In the lab, unstrained SrIn2O4 (orthorhombic, Pnma) shows a band gap of 3.8 eV (powder, UV-vis diffuse reflectance). M05 predicts that strontium indium oxide (SrIn2O4) (Pnma) (-2% (010) biaxial strain) has a calculated smallest direct gap of 4.579 eV. HISS gives Ga6InSb7 (I-4m2) a calculated smallest direct gap of 0.899 eV. HSE06 gives K2Li2PtO4 (C2/m) (+0.5% uniaxial strain along [001]) a calculated smallest direct gap of 3.317 eV, a strain energy E_s of 0.088 meV per atom and a tension-positive uniaxial stress of 0.462 GPa. HSE12s gives HgMg4SSe4 (R3m) a calculated smallest direct gap of 1.785 eV and a hole effective mass (harmonic mean over directions) of 0.389 mₑ. AM05 gives BiGaO6Sr2 (C2/m) a calculated smallest direct gap of 0.747 eV. HSE06 predicts that RbK2NaBr4 (P2/m) (+3% biaxial strain in the (001) plane, other dimensions held) has a calculated smallest direct gap of 5.141 eV. Experimentally, unstrained Bi2GeTe4 (R-3m) has a band gap of 0.18 eV. DD-r2SCANH gives Bi2GeTe4 (R-3m) (lattice parameters set to SnBi2Te4 values) a calculated smallest direct gap of 1.100 eV. optB86b-vdW predicts that O2PtRb2 (Immm) has a calculated smallest direct gap of 1.618 eV. BEEF-vdW gives Cd4HgSe2Te3 (Imm2) (remark: doubtful: the gap is so narrow that the bands may be crossed or inverted) a calculated smallest direct gap of 0.044 eV. Measurements on unstrained Cu2O2Sr (I41/amd) find a band gap of 3.3 eV. PBEsol gives Cu2O2Sr (I4_1/amd) (+1.6% [110] uniaxial strain, lateral dimensions fixed) a calculated smallest direct gap of 1.704 eV. As measured, BeGeN2 (Pmc21) has a band gap of 4.9 eV (powder, diffuse reflectance). DD-RSH-CAM+SOC gives BeGeN2 (I-42d) a calculated smallest direct gap of 5.294 eV. r2SCAN gives Al2Mg2S2Se3 (P-3m1) a calculated smallest direct gap of 2.156 eV. PBEsol predicts that BaSrSc2Se6 (Cm) has a calculated smallest direct gap of 1.781 eV. HSE06 predicts that AgBr2Rb (P4/nmm) (lattice parameters set to CsAgBr2 values) has a calculated smallest direct gap of 3.421 eV. SCAN+rVV10 gives Al2BGaP4 (R3m) a calculated smallest direct gap of 1.310 eV. HSE06+D3 gives Br6HfLi2 (P-31m) a calculated smallest direct gap of 4.578 eV. vdW-DF-C09 predicts that NaSeTeY (I2_12_12_1) ((001)-plane biaxial strain: +1.6%, cell clamped out of plane) has a calculated smallest direct gap of 2.361 eV. QSGW gives Al2CS (P-4m2) a calculated smallest direct gap of 2.888 eV. DSH gives As2Ba4BrH (R-3m) a calculated smallest direct gap of 2.575 eV. GW (G0W0@r2SCAN) predicts that HgInPTe (R3m) (lattice parameters set to HgInPSe values) has a calculated smallest direct gap of 0.508 eV. PBEsol predicts that CaSWO6 (P3) has a calculated smallest direct gap of 3.089 eV. mTASK gives As4HgIn4S (R3m) a calculated smallest direct gap of 0.514 eV. r2SCAN+SOC gives ZrMo2O8 (Pmn21) (+2% uniaxial strain along [001]) a calculated smallest direct gap of 3.762 eV. mBJ gives CuGa3P2Te2 (P-4m2) a calculated smallest direct gap of 0.936 eV. GW (G0W0@HSE06) predicts that B2CsNbO6 (R-3m) has a calculated smallest direct gap of 4.663 eV. PBE0 gives As3Cd3Ga3S2Se (Cm) a calculated smallest direct gap of 1.934 eV. HSE06 predicts that Al2As3In6Sb5 (Cm) has a calculated smallest direct gap of 0.525 eV and a hole effective mass (harmonic mean over directions) of 0.097 mₑ. HSE06 gives SSe3Zn4 (I-42m) (uniaxial strain ε = -1% along [001]) a calculated smallest direct gap of 2.594 eV. vdW-DF2 gives HgK2Se4Si (I-42m) a calculated smallest direct gap of 1.450 eV. LAK predicts that Al3PSb2 (I-4m2) (under 6 GPa pressure) has a calculated smallest direct gap of 1.394 eV. PBEsol gives Ag2HgS3SiTe (Cm) a calculated smallest direct gap of 0.369 eV. r2SCAN gives GeSi6Sn (Pmm2) (under 1 GPa pressure) a calculated smallest direct gap of 0.491 eV.